DFT results

rhombohedral sodium niobate (space group R3c); GGA-PBEsol; formation energy -2.56 eV/atom; vs measured: NaNbO3 (orthorhombic perovskite, Pbcm): formation enthalpy = -1299 kJ/mol (powder, 298 K, oxide melt solution calorimetry with thermochemical cycle)
hexagonal Mn2SbPb (space group P-6m2), ε_biax = +2% in the (0001) plane; MS2; net magnetic moment 1.73 μB/atom
monoclinic ZrTi3O8 (space group Cm), (010) in-plane biaxial strain of +3%, no out-of-plane cell relaxation; GGA-PBEsol; mean distance to the nearest neighbour 1.929 Å; shortest distance from Ti to its first shell of neighbours 1.837 Å; longest distance from Ti to its first shell of neighbours 2.260 Å
rock-salt LiCl (space group Fm-3m), +2% biaxial strain in the (110) plane; GGA-PBEsol; static dielectric constant 13.2; vs measured: unstrained LiCl (Fm-3m): static permittivity = 11.1
L12 TiPd3; MACE-MPA-0 (machine-learned potential); volume 15.1 Å³/atom; vs measured: volume = 13.94 Å³/atom (diffraction)
rhombohedral YGa3O6 (space group R3); HSE06@PBE; calculated smallest direct gap 4.332 eV
α-quartz silica (space group P3_221), ε_biax = -0.5% in the (0001) plane; non-SCC DFTB (tight binding); energy relative to the unstrained cell 0.147 meV/atom; mean in-plane stress, positive in tension -0.389 GPa
trigonal In2Ga2S2TeSe (space group P3); PBE+D3(BJ); formation energy -0.45 eV/atom
HfZrNbN3 (space group I4mm), +1% biaxial strain in the (110) plane; r2SCAN meta-GGA (remark: doubtful: the average over energy may be far from the value at the Fermi level itself, and can even change the other way); density of states within about 0.2 eV of the Fermi level 0.315 states/eV per atom
trigonal ScGe2SbS5 (space group P3m1), (0001) in-plane biaxial strain of +2%, no out-of-plane cell relaxation; rev-vdW-DF2; mean distance to the nearest neighbour 2.655 Å; shortest distance from S to its first shell of neighbours 2.527 Å; longest distance from S to its first shell of neighbours 2.944 Å
rhombohedral FeCoNi2 (space group R-3m); r2SCAN meta-GGA; net magnetic moment 1.48 μB/atom
hexagonal In2GaAlO6 (space group P-6m2); GGA-PBEsol; elastic constant C33 298.2 GPa; elastic constant C44 101.9 GPa; Poisson's ratio (Hill average) 0.310; longitudinal speed of sound in a polycrystal 6.972 km/s; transverse speed of sound in a polycrystal 3.657 km/s; elastic Debye temperature 543.3 K
rhombohedral CaSnS2 (space group R-3m); GGA-PBE; mean electron effective mass 0.27 m_e
gallium arsenide, ε_biax = +1.2% in the (110) plane; PET-MAD-S 1.6 (machine-learned potential); energy relative to the unstrained cell 2.727 meV/atom; mean in-plane stress, positive in tension 1.597 GPa
tetragonal InPbO2 (space group P4/mmm); r2SCAN meta-GGA; density of states within about 0.2 eV of the Fermi level 0.276 states/eV per atom; mean Fermi velocity 5.294 10⁵ m/s
pyrochlore Y2Mn2O7; GGA-PBEsol (remark: doubtful); mean electron effective mass 1.11 m_e
PbLaV2O5 (space group P4/mmm); SCAN; calculated band gap 0.00 eV
tetragonal Al2AsSb (space group P-4m2), atomic ordering with P222 symmetry; GGA-PBEsol; calculated band gap 0.62 eV
trigonal YScGaN3 (space group P3m1); PET-OMAD-S+D3(BJ) (machine-learned potential) (remark: without LO-TO splitting); highest zone-center phonon frequency 640 cm-1
cubic zirconium dioxide (space group Fm-3m); HSE06@PBE; calculated smallest direct gap 5.597 eV; vs measured: ZrO2 (monoclinic, P21/c): smallest direct gap = 5.3 eV (electron energy loss spectroscopy)
hexagonal ZrCrN2 (space group P-6m2); MACE-MPA-0 (machine-learned potential) (remark: without LO-TO splitting); highest zone-center phonon frequency 506 cm-1
rutile GeO2 (space group P42/mnm), +0.5% biaxial strain in the (001) plane; PET-MAD-S 1.6 (machine-learned potential); volume 9.4 Å³/atom; vs measured: unstrained GeO2 (P42/mnm): volume = 9.26 Å³/atom (diffraction)
orthorhombic HfTi2N3 (space group Immm); PET-OMat-S (machine-learned potential); shear modulus (Hill average) 144.8 GPa; Young's modulus (Hill average) 365.4 GPa; Poisson's ratio (Hill average) 0.262; longitudinal speed of sound in a polycrystal 7.302 km/s; transverse speed of sound in a polycrystal 4.149 km/s; elastic Debye temperature 629.1 K
tetragonal Fe3Ir2Co3Ga2 (space group P4mm); MACE-MPA-0 (machine-learned potential) (remark: without LO-TO splitting); highest zone-center phonon frequency 254 cm-1
In2PAs (space group Pm), -0.5% biaxial strain in the (001) plane; SevenNet-l3i5 (machine-learned potential); volume 27.8 Å³/atom
tetragonal hafnium titanate (space group P-4m2), under 12 GPa pressure; HSE06 hybrid DFT; calculated smallest direct gap 4.027 eV
tetragonal MgCu2GeTe4 (space group I-4); GGA-PBE; formation energy -0.27 eV/atom
RuAl2 (space group I4/mmm), +0.5% biaxial strain in the (001) plane; GGA-PBEsol; calculated band gap 0.00 eV; vs measured: unstrained RuAl2 (Fddd): band gap = 0.3 eV (polycrystal, 95% dense, Arrhenius fit of resistivity above 500 K)
monoclinic GePtS2Se2 (space group P2/m); HSEsol; calculated band gap 0.74 eV
tetragonal BaSrPCl (space group P4/mmm); r2SCAN meta-GGA; elastic constant C33 110.8 GPa; elastic constant C44 15.64 GPa; Poisson's ratio (Hill average) 0.243; longitudinal speed of sound in a polycrystal 4.344 km/s; transverse speed of sound in a polycrystal 2.531 km/s; elastic Debye temperature 264.1 K
NiClI, sheet; GGA-PBEsol; largest spin moment on one atom 1.301 μB
rhombohedral PtTe (space group R-3m), ε_biax = -1% in the (0001) plane; DFT-LDA; density of states within about 0.2 eV of the Fermi level 0.488 states/eV per atom; mean Fermi velocity 8.023 10⁵ m/s